Within HISS, In₃Sc₂Ca (P4/mmm) is found to have a density of states within about 0.2 eV of the Fermi level of 0.461 states/eV per atom.
Within WC, TaNbZr₂N₄ (Pmm2) is found to have a density of states within about 0.2 eV of the Fermi level of 0.420 states/eV per atom.
Sr2CuZnO4 (P4/mmm) (+2% biaxial strain in the (001) plane) was studied in PBEsol, where its density of states within about 0.2 eV of the Fermi level equals 0.092 states/eV per atom, its energy relative to the unstrained cell equals 7.940 meV/atom and its mean in-plane stress, positive in tension equals 3.923 GPa.
L12 Mn₃Ge (Pm3̄m) was studied in r2SCAN, where its density of states within about 0.2 eV of the Fermi level equals 0.610 states/eV per atom, its mean Fermi velocity equals 2.890 10⁵ m/s, its spin polarisation near the Fermi level equals -42.61 % and its largest spin moment on one atom equals 3.244 μB. When it is measured, the ordered moment is 0.87 μB (powder, for Mn, saturation magnetisation per Mn).
TaTiSi (I4/mmm) (on the lattice of ZrTiSi) was studied in LDA, where its density of states within about 0.2 eV of the Fermi level equals 0.715 states/eV per atom.
Al₂PtCu (Pmmm) was studied in r2SCAN+SOC, where its density of states within about 0.2 eV of the Fermi level equals 0.253 states/eV per atom and its mean Fermi velocity equals 8.452 10⁵ m/s.
Within LDA, Al₂SbAs (P4/mmm) (+2.4% uniaxial strain along [110]) is found to have a density of states within about 0.2 eV of the Fermi level of 0.519 states/eV per atom and a mean Fermi velocity of 6.192 10⁵ m/s.
Li₃Ba (Pmmm) (on the lattice of BaMg3) was studied in LDA+SOC (remark: doubtful), where its density of states within about 0.2 eV of the Fermi level equals 0.806 states/eV per atom and its mean Fermi velocity equals 3.630 10⁵ m/s.
FeBi₃O (Pm3̄m) (on the lattice of Bi3GaO) was studied in PBEsol+SOC, where its density of states within about 0.2 eV of the Fermi level equals 1.483 states/eV per atom, its largest spin moment on one atom equals 3.145 μB and its largest orbital moment on one atom, in size equals 0.270 μB.
La₃Ge (I4/mmm) was studied in PBEsol, where its density of states within about 0.2 eV of the Fermi level equals 1.180 states/eV per atom, its mean Fermi velocity equals 4.193 10⁵ m/s, its shear modulus (Hill average) equals 14.73 GPa, its Young's modulus (Hill average) equals 40.12 GPa, its elastic constant C11 equals 67.16 GPa and its elastic constant C12 equals 65.23 GPa.
RuZr₂N₃ (P3̄m1) was studied in rev-vdW-DF2, where its density of states within about 0.2 eV of the Fermi level equals 0.357 states/eV per atom.
Within HSE06, Mo3Al (Immm) is found to have a density of states within about 0.2 eV of the Fermi level of 0.583 states/eV per atom and a mean Fermi velocity of 4.584 10⁵ m/s.
Within r2SCAN, Cu₂RhSc (I4/mmm) is found to have a density of states within about 0.2 eV of the Fermi level of 0.290 states/eV per atom, a mean Fermi velocity of 4.867 10⁵ m/s, a Drude plasma energy (mean over directions) of 3.981 eV, a Drude plasma energy (in the basal plane) of 3.679 eV, a Drude plasma energy (along c) of 4.526 eV and a resistivity times mean free path, ρλ (mean over directions) of 19.01 10⁻¹⁶ Ω m².
PdYP (P6₃/mmc) (+1% biaxial strain in the (0001) plane) was studied in HSE06 (remark: doubtful: the k-mesh, or the interpolation on it, may be too coarse), where its density of states within about 0.2 eV of the Fermi level equals 0.261 states/eV per atom.
Within r2SCAN+SOC, Sc4RhIn (P4/mmm) (remark: doubtful) is found to have a density of states within about 0.2 eV of the Fermi level of 1.502 states/eV per atom and a largest spin moment on one atom of 0.006 μB.
Within r2SCAN+SOC, Ti₂ZrS₃Se₃ (P3m1) is found to have a density of states within about 0.2 eV of the Fermi level of 0.138 states/eV per atom.